{"compound": "K2WAgBr6", "space_group": "Fm-3m", "method": "PET-OMat-S (machine-learned potential)", "B0 [GPa]": 24}
{"compound": "D022 Pd3In", "system": "I4/mmm starting geometry (form 2)", "method": "GGA-PBEsol", "B0 [GPa]": 173}
{"compound": "ordered Hf0.75Zr0.25N", "space_group": "Cmmm", "method": "GGA-PBEsol", "B0 [GPa]": 280}
{"compound": "PbSi5Ge5C", "space_group": "Cm", "method": "GFN1-xTB (tight binding)", "B0 [GPa]": 82}
{"compound": "HfSi (hafnium monosilicide)", "space_group": "Cmmm", "system": "with the lattice vectors of TiSi", "method": "GGA-PBEsol", "B0 [GPa]": 265}
{"compound": "MoAg", "space_group": "P21/m", "method": "EAM (force field)", "remark": "doubtful", "B0 [GPa]": 125}
{"compound": "δ-hafnium nitride", "measured": "bulk modulus 306 GPa (rock salt, from single-crystal elastic constants)", "method": "PW91", "B0 [GPa]": 272}
{"compound": "In6P5As", "space_group": "Cm", "method": "PET-OMAD-S (machine-learned potential)", "B0 [GPa]": 63}
{"compound": "β-tin germanium", "space_group": "I41/amd", "measured": "Ge (Fd-3m): bulk modulus 74.9 GPa (298 K)", "method": "GGA-PBE", "B0 [GPa]": 69}
{"compound": "Y2ScBN4", "space_group": "I4/mmm", "method": "SevenNet-l3i5 (machine-learned potential)", "B0 [GPa]": 141}
{"compound": "Sc7InN8", "space_group": "P2/m", "method": "PET-OMat-S+D3(BJ) (machine-learned potential)", "B0 [GPa]": 201}
{"compound": "TiVGe2", "space_group": "Pmm2", "method": "SevenNet-0 (machine-learned potential)", "remark": "doubtful: it relaxed to a cell whose proportions differ from the given one's by over 8%", "B0 [GPa]": 117}
{"compound": "rutile tin dioxide", "system": "initial structure: Imma", "measured": "bulk modulus 218 GPa (rutile, K' fixed at 7)", "method": "LDA", "B0 [GPa]": 189}
{"compound": "BeY3PS4", "space_group": "P-43m", "method": "GGA-PBE", "B0 [GPa]": 75}
{"compound": "Cu2GaAl2", "space_group": "P3m1", "method": "PET-OMat-S (machine-learned potential)", "B0 [GPa]": 93}
{"compound": "AlBNAs", "space_group": "P-6m2", "method": "PET-MAD-S 1.6+D3(BJ) (machine-learned potential)", "B0 [GPa]": 78}
{"compound": "ordered NaTa0.5Nb0.5O3", "space_group": "R3", "method": "MACE-MPA-0 (machine-learned potential)", "B0 [GPa]": 75}
{"compound": "Li3Au", "space_group": "Fm-3m", "method": "GGA-PBEsol", "B0 [GPa]": 38}
{"compound": "ScCu2GaO4", "space_group": "P-3m1", "method": "SevenNet-l3i5+D3(BJ) (machine-learned potential)", "B0 [GPa]": 155}
{"compound": "Ta2NbP3", "space_group": "P-6m2", "method": "PET-OMAD-S (machine-learned potential)", "B0 [GPa]": 190}
{"compound": "WN (tungsten mononitride)", "space_group": "P63mc", "measured": "WN (P-6m2): bulk modulus 342 GPa (powder, hydrostatic volume compression)", "method": "r²SCAN", "B0 [GPa]": 328}
{"compound": "TeMoO6", "space_group": "P4mm", "method": "GGA-PBE", "B0 [GPa]": 159}
{"compound": "ordered ZnSe0.5Te0.5", "space_group": "P3m1", "method": "GGA-PBE", "B0 [GPa]": 49}
{"compound": "CSi7", "space_group": "Pmm2", "method": "GFN1-xTB (tight binding)", "B0 [GPa]": 102}
{"compound": "HfPtSi", "space_group": "F-43m", "method": "PET-OMat-S (machine-learned potential)", "B0 [GPa]": 178}
{"compound": "LiCu2", "space_group": "P-3m1", "method": "GGA-PBEsol", "B0 [GPa]": 92}
{"compound": "V2HfCN2", "space_group": "P3m1", "method": "MACE-MPA-0 (machine-learned potential)", "B0 [GPa]": 266}
{"compound": "ScS", "space_group": "Fm-3m", "system": "on the lattice of LaS", "method": "LDA", "B0 [GPa]": 10}
{"compound": "SrMnIn2", "space_group": "I4/mmm", "method": "MACE-MPA-0 (machine-learned potential)", "remark": "not the ground state", "B0 [GPa]": 32}
{"compound": "ordered Mg0.25Zn0.75Se", "space_group": "Pm", "method": "MACE-MPA-0 (machine-learned potential)", "B0 [GPa]": 53}
{"compound": "Cs3YbF6", "space_group": "Fm-3m", "method": "SevenNet-0 (machine-learned potential)", "remark": "doubtful: the cell is unstable against strain in DFT", "B0 [GPa]": 25}
{"compound": "ordered Cd0.2Hg0.8S", "space_group": "I-4m2", "method": "Stillinger-Weber (force field)", "B0 [GPa]": 67}